Calculated properties

Formula, Theory, max. atomic spin moment m_s [μB], Largest absolute orbital contribution to an atom's magnetic moment [μB], measured
NaCl-type NdP, LDA+U+SOC, 2.792, 3.112, "ordered moment 1.83 μB (for Nd, by neutron diffraction, on a powder)"